PBE gives Ca2F3Cl (R3m, no. 160) (at p = 2 GPa) an a of 3.866 angstrom, a cell length c of 23.34 angstrom, a ρ of 2.846 g/cm3 and a nearest-neighbor distance averaged over all atoms of 2.367 angstrom. PBE predicts that GdScIr4 (F-43m, no. 216) has an electronic DOS in a window of about ±0.2 eV centered on the Fermi energy of 0.633 states/eV per atom, a DOS spin polarization near E_F of 3.14 % and a largest local magnetic moment (spin contribution) of 6.955 Bohr magnetons. PBE+D3(BJ) predicts that AlB3N4 (Pmm2, no. 25) (at p = 4 GPa) has a calculated direct band gap of 2.553 eV. PBE predicts that RuNbC2 (P-6m2) (at 6 GPa) has an electronic DOS in a window of about ±0.2 eV centered on the Fermi energy of 0.819 states/eV per atom and an average v_F of 2.663 10⁵ m/s. MACE-MPA-0 (machine-learned potential) gives Ta3SnSe6 (P6_3/mcm, no. 193) a Hill-averaged shear modulus G_H of 31.58 GPa, an E_VRH of 80.23 GPa, an elastic stiffness constant C11 of 123.3 GPa, an elastic stiffness constant C12 of 40.51 GPa, an elastic stiffness constant C13 of 32.08 GPa and an elastic stiffness constant C33 of 80.65 GPa. rev-vdW-DF2 gives 2H-NbSe2 (P63/mmc) a mean atomic volume of 22.2 Å³ per atom. In the lab, NbSe2 (P63/mmc) shows a volume of 21.44 Å³/atom (diffraction). PET-MAD-S 1.6 (machine-learned potential) gives ScVSi2 (Pmc2_1, no. 26) (+1.5% [001] uniaxial strain) a mean atomic volume of 15.4 Å³ per atom. r2SCAN gives SrAuAs (P6_3/mmc, no. 194) (+3% biaxial strain parallel to (10-10), zero out-of-plane strain) a frequency of the lowest Γ-point optical mode (negative values denote imaginary frequencies) of 42.90 cm-1. MACE-MPA-0 (machine-learned potential) predicts that Zr3VTi4Si8 (Pmm2) (remark: without LO-TO splitting) has a highest-frequency Γ mode without LO–TO splitting of 372 cm-1. PET-OMAD-S (machine-learned potential) predicts that YAlN2 (R3m) has a bulk modulus of 133 GPa. HSE06 predicts that ordered In0.5Ga0.5P (P-4m2, no. 115) (at the lattice parameters of InGaAs2) has a calculated E_gap of 1.06 eV. As measured, In0.5Ga0.5P (phase not stated) has a band gap of 1.83 eV (p-type layer in tandem cell). GLLB-SC predicts that ordered ZrBr2.5Cl1.5 (P1, no. 1) ((010) biaxial strain, ε = +1.2%) (remark: doubtful) has a directionally averaged hole effective mass (harmonic mean) of 1.857 mₑ. r2SCAN predicts that MgScSe2I (I-4m2, no. 119) (at p = 3 GPa) has a volume strain ε_V of -6.107 %. rev-vdW-DF2 predicts that CrPCl (P-6m2, no. 187) (at p = 6 GPa) has a net magnetization of 0.75 Bohr magnetons per atom. r2SCAN predicts that RuW2NbO8 (Cmmm, no. 65) (remark: doubtful) has an electronic DOS in a window of about ±0.4 eV centered on the Fermi energy of 0.308 states/eV per atom. MACE-MPA-0 (machine-learned potential) gives InAlAsSb (Pmm2) a mean atomic volume of 29.4 Å³ per atom. PET-MAD-S 1.6 (machine-learned potential) gives ZnTe (F-43m) (-1.5% biaxial strain in the (001) plane) a strain energy E_s of 2.660 meV atom⁻¹ and an average in-plane stress (tensile positive) of -0.993 GPa. r2SCAN gives MgGeSb2 (R-3m) an electronic DOS in a window of about ±0.2 eV centered on the Fermi energy of 0.538 states/eV per atom and an average v_F of 7.565 10⁵ m/s. HSE06@PBE gives ordered AlP0.8As0.2 (I-4, no. 82) (-3% biaxial strain parallel to (001), zero out-of-plane strain) a calculated E_gap of 2.02 eV. PBEsol gives Pb2ScVO6 (Amm2, no. 38) (at the lattice parameters of Pb2ScNbO6) a nearest-neighbor distance averaged over all atoms of 1.951 angstrom and a mean distance between the vanadium site and the 4 closest atoms of 1.771 angstrom. revTPSS gives rhombohedral LaGaO3 (R-3c, no. 167) (+2.4% biaxial strain parallel to (0001), zero out-of-plane strain) a calculated E_gap of 2.93 eV. In experiments on unstrained LaGaO3 (orthorhombic perovskite, Pnma), the band gap is 4.4 eV. PBE gives ScSnSe2I (I-4m2) (+1% uniaxial strain along [001]) (remark: without LO-TO splitting) a highest-frequency Γ mode without LO–TO splitting of 240 cm-1. PBE gives α-cristobalite SiO2 (P4_12_12, no. 92) ((001) biaxial strain, ε = +1.2%) an a of 5.153 angstrom, a cell length c of 7.136 angstrom, a ρ of 2.107 g/cm3, a nearest-neighbor distance averaged over all atoms of 1.625 angstrom, a smallest first-neighbour distance of silicon of 1.625 angstrom and a maximum first-shell Si–neighbour separation r_max of 1.625 angstrom. Experimentally, unstrained SiO2 (P41212) has a = 4.978, c = 6.948 Å (single crystal, single-crystal X-ray diffraction). Experimentally, unstrained SiO2 (cristobalite, P41212) has a density of 2.26 g/cm³ (X-ray density, phase in fly ash sintered at 1200 C, X-ray diffraction). PBEsol predicts that Pt3NiTi2Si2 (Pm, no. 6) has an electronic DOS in a window of about ±0.2 eV centered on the Fermi energy of 0.679 states/eV per atom.